Simulation summary

We ran DFT-LDA on hexagonal InS [P6₃/mmc] (external pressure of 1.5 GPa) and found that its volume is 25 Å³ per atom. Experimentally, InS (Pnnm) at ambient pressure has a volume of 23.29 Å³/atom (diffraction).

We ran DFT (PBE) on orthorhombic W₂MoSi₆ [C222] (uniaxial strain ε = +4.5% along [100]) and found that its theoretical band gap is 0.0 eV.

When tetragonal LuYAl₂O₆ [I4̄2m] is calculated with PBEsol+U, the mean electron mass is 0.68 electron masses.

We ran DFT (PBEsol) on tetragonal KCoF₃ [P4/mmm] (uniaxial strain ε = +1.6% along [110]) and found that its lattice constant a is 4.019 Å, its lattice constant c is 8.092 Å, its density is 3.940 g/cm³, its mean distance to the nearest neighbour is 2.172 Å, its shortest distance from F to its first shell of neighbours is 2.010 Å and its longest distance from F to its first shell of neighbours is 2.023 Å. In the lab, unstrained KCoF3 (perovskite, Pm-3m) shows a density of 3.82 g/cm³.